Computed values

At the r2SCANh level, Al5As3Se3 [Pmm2] (remark: without LO-TO splitting) shows a maximum zone-center phonon frequency (no LO-TO splitting) of 430 cm^-1.
According to PBE0, scheelite-type hafnium germanate (remark: without LO-TO splitting) has a maximum zone-center phonon frequency (no LO-TO splitting) of 812 cm^-1.
According to DFT (r2SCAN), gallium vanadium oxide (Ga3VO7) [R3m] (remark: without LO-TO splitting) has a maximum zone-center phonon frequency (no LO-TO splitting) of 1014 cm^-1.
According to r2SCAN+rVV10, stannite-type Cu2ZnSiTe4 (remark: without LO-TO splitting) has a maximum zone-center phonon frequency (no LO-TO splitting) of 352 cm^-1.
According to PBE0, lithium metasilicate (Li2SiO3) [Cmc21] (remark: without LO-TO splitting) has a maximum zone-center phonon frequency (no LO-TO splitting) of 1039 cm^-1.
According to r2SCAN0, Ba3Lu4O9 [R3] (remark: without LO-TO splitting) has a maximum zone-center phonon frequency (no LO-TO splitting) of 702 cm^-1.
At the r2SCANh level, ordered Sr0.75Ca0.25O [Pm-3m] (remark: without LO-TO splitting) shows a maximum zone-center phonon frequency (no LO-TO splitting) of 353 cm^-1.
At the hybrid DFT (HSE06) level, Rb2AgLuF6 [P21/c] (remark: without LO-TO splitting) shows a maximum zone-center phonon frequency (no LO-TO splitting) of 487 cm^-1.
At the DFT (r2SCAN) level, normal spinel magnesium aluminate (remark: without LO-TO splitting) shows a maximum zone-center phonon frequency (no LO-TO splitting) of 772 cm^-1. In the lab, MgAl2O4 (Fd-3m) shows a highest zone-centre phonon of 782 cm⁻¹ (cubic spinel, single crystal, Raman spectroscopy).
According to r2SCANh, zirconium tin oxide (ZrSnO4) [Cmmm] (remark: without LO-TO splitting) has a maximum zone-center phonon frequency (no LO-TO splitting) of 780 cm^-1.
At the r2SCAN+D4 level, Al1 Ge1 Se3 [P-31m] (remark: without LO-TO splitting) shows a maximum zone-center phonon frequency (no LO-TO splitting) of 342 cm^-1.
According to r2SCANh, triclinic CaGe2O5 (remark: without LO-TO splitting) has a maximum zone-center phonon frequency (no LO-TO splitting) of 896 cm^-1.